Computed values

Task: estimate the r²SCAN result for orthorhombic aluminium oxyfluoride (space group Pnma).
Answer: volume 10.3 Å³/atom

Q: What does HSE give for orthorhombic CaO₅V₃ (space group Cmcm)?
A: The volume is 10.4 Å³/atom.

Task: estimate the r²SCAN result for MgO (space group Fm-3m).
Answer: volume 9.3 Å³/atom
Measurements on it find a volume of 9.34 Å³/atom (296 K, diffraction).

Q: What does r²SCAN give for orthorhombic Fe₁₇Mn₁₂ (space group Fmm2)?
A: The volume is 12.7 Å³/atom.

Q: What does r²SCAN give for monoclinic AgRhS₂ (space group P2₁/m)?
A: The volume is 19.3 Å³/atom.

Q: What does r2SCAN+U give for triclinic Li₂Mn₃O₇ (space group P1̄)?
A: The volume is 9.9 Å³/atom.

Q: What does r²SCAN give for rhombohedral CuO₃Ta (space group R3̄c)?
A: The volume is 11.0 Å³/atom.

Task: estimate the r2SCAN+rVV10 result for monoclinic Cd₂MgTe₃ (space group Cc).
Answer: volume 34.2 Å³/atom

Task: estimate the r²SCAN result for chalcopyrite zinc silicon phosphide (space group I4̄2d).
Answer: volume 18.9 Å³/atom

Q: What does r²SCAN give for orthorhombic AlIrY (space group Pnma)?
A: The volume is 19.1 Å³/atom.

Task: estimate the r²SCAN result for orthorhombic Co₆FeGa₅ (space group Cmmm).
Answer: volume 11.6 Å³/atom

Q: What does r²SCAN give for rhombohedral AlCr₄ (space group R3̄m)?
A: The volume is 13.2 Å³/atom.

Task: estimate the r²SCAN result for tetragonal La₂Ni₃P₄ (space group P4̄m2).
Answer: volume 16.6 Å³/atom

Q: What does r2SCAN+U+rVV10 give for monoclinic B₂F₈V (space group C2/m)?
A: The volume is 11.5 Å³/atom.

Q: What does r²SCAN give for tetragonal HfSbTe (space group P4/nmm)?
A: The volume is 25.1 Å³/atom.

Q: What does r2SCAN+rVV10 give for orthorhombic CuNaS₂ (space group Pnnm)?
A: The volume is 19.1 Å³/atom.

Q: What does r²SCAN give for ZrFeSi (space group Pnma) (no spin)?
A: The volume is 14.7 Å³/atom.

Q: What does r2SCAN+rVV10 give for Al2CS (space group I-42d)?
A: The volume is 15.1 Å³/atom.

Task: estimate the r²SCAN result for orthorhombic Na₂P₂Si (space group Ibam).
Answer: volume 21.7 Å³/atom

Q: What does r2SCAN+rVV10 give for orthorhombic Al₂Bi₆Ca₅ (space group Pbam)?
A: The volume is 30.5 Å³/atom.

Q: What does r²SCAN give for alpha-tellurium dioxide (space group P4₁2₁2)?
A: The volume is 15.1 Å³/atom.
As measured, it has a volume of 14.70 Å³/atom (diffraction).

Q: What does r²SCAN give for SrSi2B2O8 (space group Pnma)?
A: The volume is 11.1 Å³/atom.
Experiment gives it a volume of 11.08 Å³/atom (diffraction).

Task: estimate the r²SCAN result for trigonal BaLi₂Te₂ (space group P3̄m1).
Answer: volume 31.6 Å³/atom

Task: estimate the r²SCAN result for orthorhombic Cu₂MgS₃SeSi (space group Pmn2₁).
Answer: volume 19.4 Å³/atom

Q: What does r²SCAN give for Pt2ZrIn (space group P63/mmc)?
A: The volume is 18.7 Å³/atom.

Task: estimate the r²SCAN result for hexagonal AlMg₃ (space group P6₃/mmc).
Answer: volume 20.6 Å³/atom

Task: estimate the rev-vdW-DF2 result for BiSbTe3 (space group R3m).
Answer: volume 33.8 Å³/atom

Q: What does r²SCAN give for rhombohedral B₂FeO₆Tl (space group R3̄)?
A: The volume is 10.2 Å³/atom.

Task: estimate the r²SCAN result for orthorhombic In₇La₃Ni₂ (space group Cmmm).
Answer: volume 24.9 Å³/atom

Q: What does r2SCAN+rVV10 give for tetragonal CaSe₂Sn (space group P4/mmm)?
A: The volume is 26.4 Å³/atom.

Task: estimate the r²SCAN result for PbSb2O6-type SrSb2O6 (space group P-31m).
Answer: volume 14.5 Å³/atom
In the lab, it shows a volume of 14.35 Å³/atom (294 K, diffraction).

Q: What does r2SCAN+U give for orthorhombic chromium uranate (space group Pbcn)?
A: The volume is 12.2 Å³/atom.
When it is measured, the volume is 12.09 Å³/atom (diffraction).